Calculations on SrYZn2Si2 (P-3m1) with PBEsol yield a N(E) within ~0.2 eV of EF of 0.478 states/eV per atom, an arithmetic mean of the Voigt and Reuss shear moduli of 50.22 GPa, an isotropic Young's modulus in the Voigt–Reuss–Hill (VRH) scheme of 122.0 GPa, a c11 of 168.5 GPa, a c12 of 35.00 GPa and a c13 of 40.60 GPa.
Calculations on intermetallic Nb2Os (P-3m1) with PBEsol yield a N(E) within ~0.2 eV of EF of 0.443 states/eV per atom, an arithmetic mean of the Voigt and Reuss shear moduli of 114.9 GPa, an isotropic Young's modulus in the Voigt–Reuss–Hill (VRH) scheme of 300.2 GPa, a c11 of 402.7 GPa, a c12 of 176.2 GPa and a c13 of 192.3 GPa.
Calculations on iron monoboride (FeB) (Cmcm) (ε_biax = -1.2% in the (001) plane) with PBEsol yield a N(E) within ~0.2 eV of EF of 0.811 states/eV per atom, a ⟨vF⟩ of 2.344 10⁵ m/s, a spin polarization near the Fermi level of -61.87 %, a largest on-site spin moment of 1.098 μB, a total energy per atom referenced to zero strain of 2.379 meV/atom and an avg. in-plane stress (+ = tension) of -3.774 GPa. Experimentally, unstrained FeB (Pnma) has an ordered moment of 1.1 μB (for Fe, 4 K, magnetisation).
With PBEsol, we obtain for Hf4NiGe (I422) (remark: doubtful: the average over energy may be far from the value at the Fermi level itself, and can even change the other way) a N(E) within ~0.2 eV of EF of 1.149 states/eV per atom.
With WC, we obtain for SbSO (I4/mmm) a N(E) within ~0.2 eV of EF of 0.103 states/eV per atom.
With r²SCAN, we obtain for Au3ZnAl2 (P4/mmm) (on the lattice of Ni3ZnAl2) a N(E) within ~0.2 eV of EF of 0.176 states/eV per atom, a Drude plasma energy ħω_p averaged over directions of 8.340 eV, a ħω_p,ab of 8.419 eV, an intraband plasma frequency ωp (E ∥ c) of 8.181 eV, a product of resistivity and electron mean free path, averaged over directions of 9.588 10⁻¹⁶ Ω m² and an in-plane ρλ product of 9.493 10⁻¹⁶ Ω m².
Calculations on Hf2InN (hafnium indium nitride) (P6_3/mmc) (+3% (11-20) biaxial strain, out-of-plane dimension fixed) with HSE06 yield a N(E) within ~0.2 eV of EF of 0.321 states/eV per atom, a total energy per atom referenced to zero strain of 32.03 meV/atom and an avg. in-plane stress (+ = tension) of 9.523 GPa.
With HISS+SOC, we obtain for body-centered cubic tantalum (+1% uniaxial strain parallel to [001]) a N(E) within ~0.2 eV of EF of 1.019 states/eV per atom and a ⟨vF⟩ of 6.948 10⁵ m/s.
Calculations on intermetallic Ru2Al3 (I4/mmm) (ε_biax = -1.5% in the (110) plane) with PBEsol yield a N(E) within ~0.2 eV of EF of 0.265 states/eV per atom, a total energy per atom referenced to zero strain of 7.669 meV/atom and an avg. in-plane stress (+ = tension) of -6.355 GPa.
With r²SCAN, we obtain for Pt4Si3Ge (Pm) (-1% uniaxial strain parallel to [001]) a N(E) within ~0.2 eV of EF of 0.222 states/eV per atom, a total energy per atom referenced to zero strain of 0.921 meV/atom and an axial stress under uniaxial loading (tensile positive) of -1.946 GPa.
Calculations on intermetallic LaIr2Zn2 (I4/mmm) with HSE06 yield a N(E) within ~0.2 eV of EF of 0.330 states/eV per atom.
With HSE06, we obtain for Zn2SbTe (P-6m2) a N(E) within ~0.2 eV of EF of 0.279 states/eV per atom.
With r²SCAN, we obtain for FeNbF6 (iron niobium fluoride) (Fm-3m) (ε_biax = +0.5% in the (001) plane) (remark: doubtful: the cells may be in different spin or electronic states, so their differences needn't come from the stated change) a N(E) within ~0.2 eV of EF of 0.592 states/eV per atom, a largest on-site spin moment of 3.577 μB, a total energy per atom referenced to zero strain of -9.212 meV/atom and an avg. in-plane stress (+ = tension) of -0.647 GPa.
Calculations on intermetallic Ba3Li2Zn (P4/mmm) with HISS+SOC yield a N(E) within ~0.2 eV of EF of 1.057 states/eV per atom.
With r2SCAN-L, we obtain for rock-salt TiN (Fm-3m) (-1.2% biaxial strain in the (111) plane) a N(E) within ~0.2 eV of EF of 0.425 states/eV per atom, a ⟨vF⟩ of 6.891 10⁵ m/s, a total energy per atom referenced to zero strain of 5.150 meV/atom and an avg. in-plane stress (+ = tension) of -7.200 GPa.
Calculations on intermetallic ScCo4Zn (F-43m) (+1.5% uniaxial strain parallel to [111]) with PBEsol yield a N(E) within ~0.2 eV of EF of 1.272 states/eV per atom, a spin polarization near the Fermi level of -64.33 %, a largest on-site spin moment of 1.261 μB, a total energy per atom referenced to zero strain of 1.410 meV/atom and an axial stress under uniaxial loading (tensile positive) of 2.690 GPa.
Calculations on HfSn2Te6 (hafnium tin telluride) (P-3m1) (+2% (0001) biaxial strain, out-of-plane dimension fixed) with rVV10 yield a N(E) within ~0.2 eV of EF of 0.536 states/eV per atom, a total energy per atom referenced to zero strain of 5.985 meV/atom and an avg. in-plane stress (+ = tension) of 1.327 GPa.
With MS2, we obtain for ZnSnSbBi (R3m) a N(E) within ~0.2 eV of EF of 0.191 states/eV per atom and a ⟨vF⟩ of 5.653 10⁵ m/s.
With HSE06, we obtain for intermetallic Hf2Pd3Ag (P4mm) (+1% uniaxial strain parallel to [001]) a N(E) within ~0.2 eV of EF of 0.277 states/eV per atom, a total energy per atom referenced to zero strain of 1.059 meV/atom and an axial stress under uniaxial loading (tensile positive) of 1.814 GPa.
Calculations on ScAlSn (Cmcm) with PBEsol yield a N(E) within ~0.2 eV of EF of 0.423 states/eV per atom, an arithmetic mean of the Voigt and Reuss shear moduli of 30.19 GPa, an isotropic Young's modulus in the Voigt–Reuss–Hill (VRH) scheme of 80.04 GPa, a Drude plasma energy ħω_p averaged over directions of 3.999 eV, a product of resistivity and electron mean free path, averaged over directions of 17.88 10⁻¹⁶ Ω m² and a νH of 0.326.
With PBEsol, we obtain for intermetallic CdGaSn2 (P4/mmm) (remark: doubtful) a N(E) within ~0.2 eV of EF of 0.454 states/eV per atom and a ⟨vF⟩ of 10.75 10⁵ m/s.
With LDA (VWN), we obtain for intermetallic NiCuSn (I4/mmm) (constrained to the AgCuSn lattice) a N(E) within ~0.2 eV of EF of 0.703 states/eV per atom.
With PBEsol, we obtain for intermetallic Mg2NbPd3 (P4/mmm) (ε_biax = -1% in the (100) plane) a N(E) within ~0.2 eV of EF of 0.406 states/eV per atom, a total energy per atom referenced to zero strain of 2.366 meV/atom and an avg. in-plane stress (+ = tension) of -2.581 GPa.
With r2SCAN+rVV10, we obtain for VSiW (I4mm) a N(E) within ~0.2 eV of EF of 0.786 states/eV per atom and a ⟨vF⟩ of 3.980 10⁵ m/s.
Calculations on HfZn3Ga3 (R-3m) (on the lattice of VZn3Ga3) with WC yield a N(E) within ~0.2 eV of EF of 0.276 states/eV per atom.
Calculations on In2AsN (P4/mmm) with r²SCAN yield a N(E) within ~0.2 eV of EF of 0.432 states/eV per atom and a ⟨vF⟩ of 5.057 10⁵ m/s.
Calculations on Ca4Fe (Pm-3m) with PBEsol yield a N(E) within ~0.2 eV of EF of 1.113 states/eV per atom, a spin polarization near the Fermi level of -37.07 %, an arithmetic mean of the Voigt and Reuss shear moduli of 13.97 GPa, an isotropic Young's modulus in the Voigt–Reuss–Hill (VRH) scheme of 34.66 GPa, a c11 of 48.12 GPa and a c12 of 9.37 GPa.
Calculations on Hf2CSn MAX phase with PBEsol yield a N(E) within ~0.2 eV of EF of 0.375 states/eV per atom.
With rVV10, we obtain for Cu2In2SnSb (P-4m2) a N(E) within ~0.2 eV of EF of 0.381 states/eV per atom.
Calculations on ScZrRu2 (P4/mmm) with r²SCAN yield a N(E) within ~0.2 eV of EF of 0.359 states/eV per atom, a ⟨vF⟩ of 7.257 10⁵ m/s, a Drude plasma energy ħω_p averaged over directions of 5.838 eV, a ħω_p,ab of 5.998 eV, an intraband plasma frequency ωp (E ∥ c) of 5.502 eV and a product of resistivity and electron mean free path, averaged over directions of 11.88 10⁻¹⁶ Ω m².
With HSE03, we obtain for BaAuCdGe2 (barium gold cadmium germanide) (I-4m2) a N(E) within ~0.2 eV of EF of 0.245 states/eV per atom.
With HSE06, we obtain for W2TaVC2 (tungsten tantalum vanadium carbide) (Cm) a N(E) within ~0.2 eV of EF of 0.409 states/eV per atom.